DFT results

We ran PBEsol on CN (space group Pnnm) and found that its theoretical smallest direct gap is 4.529 eV.
When Ag2HgSiTe4 (space group I-42m) is calculated with PBE0, the theoretical smallest direct gap is 1.218 eV.
When Lu2O2Te (space group P-3m1) (biaxial ε_∥ = +0.5%, (10-10) plane) is calculated with SCAN+rVV10, the theoretical smallest direct gap is 0.535 eV.
We ran DD-RSH-CAM on Föppl-structure LiO and found that its theoretical smallest direct gap is 7.003 eV. Experimentally, it has an optical gap of 3.0 eV (powder, 295 K, UV/Vis diffuse reflectance).
We ran HSE06 on YScO3 (space group Imma) (under an applied pressure of 15 GPa) and found that its theoretical smallest direct gap is 5.529 eV.
We ran PBEsol on InAl5P6 (space group R3) and found that its theoretical smallest direct gap is 2.057 eV.
We ran evGW@r²SCAN on BaMg2P2O8 (space group R-3) and found that its theoretical smallest direct gap is 9.197 eV.
When ScAl3N4 (space group Amm2) (at 5 GPa) is calculated with HSE06, the theoretical smallest direct gap is 4.433 eV.